r2SCAN gives vuorelainenite (MnV2O4) a magnetic moment of 0.4 μB/atom. In experiments on MnV2O4 (Fd-3m), the saturation moment per atom is 0.3 μB (spinel, 4.2 K).

PBE0 predicts that Gd4GaSbS9 in Aea2 (remark: in its own antiferromagnetic order) has a magnetic moment of 0.0 μB/atom.

HSE06+D3 predicts that farringtonite Mg3(PO4)2 in P21/c has a calculated band gap of 7.3 eV.

r2SCAN+rVV10 predicts that zircon-type ScPO4 in I41/amd has a cohesive energy of 6.42 eV per atom.

optB88-vdW predicts that zinc-blende CdS has an isotropic shear modulus of 15.8 GPa, an isotropic Young's modulus of 43.2 GPa, an isotropic Poisson's ratio of 0.372, an elastic constant C11 of 67.8 GPa, an elastic constant C12 of 50.8 GPa and an elastic constant C13 of 50.8 GPa. Experimentally, CdS (P63mc) has a Young's modulus of 45 GPa. Experimentally, CdS (hexagonal, P63mc) has a shear modulus of 15 GPa (293 K, polycrystal average from single-crystal data) and a Poisson's ratio of 0.38 (293 K, polycrystal average from single-crystal data).

rev-vdW-DF2 gives Zr2InC MAX phase in P63/mmc an elastic constant C33 of 223 GPa, an elastic constant C44 of 75.6 GPa and an elastic constant C66 of 95.8 GPa.

LAK predicts that calcite-type NiCO3 has a lattice constant a of 4.635 Å and a lattice constant c of 14.845 Å. Experiment gives it a = 4.598, c = 14.723 Å (calcite type, 299 K, X-ray diffraction).

PBE predicts that Cs2 Mg1 Se8 Sn3 in P212121 has a lattice constant a of 8.077 Å, a lattice constant b of 13.806 Å and a lattice constant c of 18.815 Å. As measured, Cs2 Mg1 Se8 Sn3 (P212121) has a = 7.905, b = 12.766, c = 18.474 Å (293 K, diffraction, on the paper's own axes).